First-principles data

Crystal & Symmetry & System & Theory & Remark & Result & experiment \\
\hline
Pb7Sn3 & C2/m & +2% biaxial strain in the (001) plane, other dimensions held & DFT (PBEsol) & - & mean distance to the nearest neighbour 3.419 Å; shortest distance from Pb to its first shell of neighbours 3.392 Å; longest distance from Pb to its first shell of neighbours 3.554 Å & - \\
MgPt$_{4}$Ba & F$\bar{4}$3m & - & DFT (PBEsol) & - & lowest optical phonon at the zone centre (negative if imaginary) 67.49 cm⁻¹ & - \\
CuGa3P2S2 & P-4m2 & - & DFT (PBEsol) & doubtful & static dielectric constant 12 & - \\
Bi$_{4}$Ga$_{4}$CdSe & R3m & - & DFT (r2SCAN) & without LO-TO splitting & highest zone-center phonon frequency 225 cm⁻¹ & - \\
IrFe$_{3}$ & Pm$\bar{3}$n & - & DFT (PBEsol) & - & net magnetic moment 1.9 μB per atom & - \\
Hg$_{3}$MgSeTe$_{3}$ & R3m & (0001) in-plane biaxial strain of +1.6% & hybrid DFT (HSE06) & - & calculated smallest direct gap 0.246 eV; energy relative to the unstrained cell 3.949 meV/atom; mean in-plane stress, positive in tension 1.175 GPa & - \\
chalcopyrite magnesium silicon arsenide & - & (100) in-plane biaxial strain of +1.6% & DFT (r2SCAN) & - & energy relative to the unstrained cell 3.553 meV/atom; mean in-plane stress, positive in tension 1.511 GPa & - \\
InScLiCa & F$\bar{4}$3m & - & DFT (r2SCAN) & - & density of states within about 0.2 eV of the Fermi level 0.639 states/eV per atom; mean Fermi velocity 3.414 10⁵ m/s & - \\
Mn$_{3}$HgSTe$_{3}$ & C2 & - & PBEsol+U & - & mean electron effective mass 0.16 electron masses & - \\
NaO$_{2}$Cl & C2/c & +1% [001] uniaxial strain, lateral dimensions fixed & DFT (r2SCAN) & without LO-TO splitting & highest zone-center phonon frequency 839 cm⁻¹ & - \\
ScGeIO$_{6}$ & P312 & - & DFT (PBEsol) & doubtful & mean electronic relative permittivity 5.919; long-wavelength refractive index (mean over directions) 2.433 & - \\
CaGeN & P4/nmm & +3% uniaxial strain along [001], other dimensions held & DFT (r2SCAN) & - & mean distance to the nearest neighbour 2.060 Å; shortest distance from N to its first shell of neighbours 1.855 Å; longest distance from N to its first shell of neighbours 1.855 Å & - \\
Al$_{7}$P$_{3}$As$_{2}$Sb$_{2}$ & R3m & - & DFT (PBEsol) & - & shear modulus (Hill average) 37.52 GPa; Young's modulus (Hill average) 95.55 GPa; elastic constant C11 126.9 GPa; elastic constant C12 44.17 GPa; elastic constant C13 37.76 GPa; elastic constant C33 139.7 GPa & - \\
SrBaKO$_{6}$I & R3 & - & DFT (PBEsol) & - & formation energy -1.8 eV per atom & - \\
cubic calcium fluoride & - & +1.5% [110] uniaxial strain, lateral dimensions fixed & DFT (r2SCAN) & - & mean distance to the nearest neighbour 2.358 Å; shortest distance from Ca to its first shell of neighbours 2.358 Å; longest distance from Ca to its first shell of neighbours 2.376 Å & - \\
FeSc$_{5}$Se$_{6}$ & P$\bar{3}$1m & - & PBEsol+SOC & not the ground state & density of states within about 0.4 eV of the Fermi level 0.653 states/eV per atom; largest spin moment on one atom 2.559 μB; largest orbital moment on one atom, in size 0.120 μB & - \\
Ba2FeAuN & P4/mmm & - & DFT (r2SCAN) & - & volume 25 Å³ per atom & - \\
GeBi$_{4}$Te$_{7}$ & P$\bar{3}$m1 & (0001) in-plane biaxial strain of -3% & rVV10 & - & volume 34 Å³ per atom & - \\
Heusler AlCo$_{2}$Ti & Fm$\bar{3}$m & +1% strain applied along the [110] axis & DFT (PBEsol) & - & density of states within about 0.2 eV of the Fermi level 0.490 states/eV per atom; mean Fermi velocity 2.987 10⁵ m/s; spin polarisation near the Fermi level 58.24 %; largest spin moment on one atom 0.577 μB; energy relative to the unstrained cell 0.998 meV/atom; uniaxial stress, positive in tension 2.735 GPa & unstrained AlCo2Ti (Fm-3m): ordered moment = 0.35 μB (for Co) \\
Pt$_{8}$W & I4/mmm & - & GFN1-xTB (tight binding) & - & shear modulus (Hill average) 25.87 GPa; Young's modulus (Hill average) 74.18 GPa; elastic constant C11 209.1 GPa; elastic constant C12 172.1 GPa; elastic constant C13 176.7 GPa; elastic constant C33 215.3 GPa & - \\
Os$_{3}$As$_{2}$ & P$\bar{3}$m1 & [0001], [11$\bar{2}$0] shear strain component = +4.5% & hybrid DFT (HSE06) & - & density of states within about 0.2 eV of the Fermi level 0.466 states/eV per atom; energy relative to the unstrained cell 10.72 meV/atom; shear stress 5.274 GPa & - \\
Zn$_{5}$HgS$_{4}$Te$_{2}$ & R3 & [11$\bar{2}$0], [0001] shear strain component = +1.5% & hybrid DFT (HSE06) & - & calculated smallest direct gap 1.528 eV; energy relative to the unstrained cell 0.374 meV/atom; shear stress 0.336 GPa & - \\
ScGe$_{2}$NbO$_{8}$ & I$\bar{4}$ & - & hybrid DFT (HSE06) & - & calculated band gap 4.6 eV & - \\
FeAlO$_{3}$ & Amm2 & - & DFT (PBEsol) & not the ground state & formation energy -2.1 eV per atom & - \\
NbTa$_{2}$Mg$_{3}$N$_{6}$ & C2/m & - & DFT (r2SCAN) & - & mean distance from Ta to its 6 nearest neighbours 2.153 Å; mean distance from Nb to its 6 nearest neighbours 2.185 Å & - \\
Cu3Au-type Ni$_{3}$Mn & - & -2% strain applied along the [001] axis & HISS & doubtful: the run may have ended in a false, metastable or unconverged electronic or spin state; without LO-TO splitting & highest zone-center phonon frequency 305 cm⁻¹ & - \\
Sn$_{2}$VS$_{3}$Se$_{3}$ & R3 & - & r2SCAN+D3(BJ) & - & volume 23 Å³ per atom & - \\
thortveitite-type scandium disilicate & - & - & B1WC & - & calculated band gap 6.1 eV & - \\
PtCaGeH & P4/nmm & - & DFT (r2SCAN) & - & formation energy -0.7 eV per atom & - \\
La2Y2O4TeSe & Amm2 & - & HSE06+BSE & doubtful & binding energy of the lowest direct exciton 0.381 eV & - \\
CdPb$_{4}$STe$_{4}$ & R3m & [11$\bar{2}$0], [1$\bar{1}$00] shear strain component = +3.6% & HSE12s+SOC & - & calculated band gap 0.5 eV & - \\
SrCa2Sb2 & P-3m1 & on the lattice of SrCa2As2 & DFT (r2SCAN) & - & calculated band gap 1.5 eV & - \\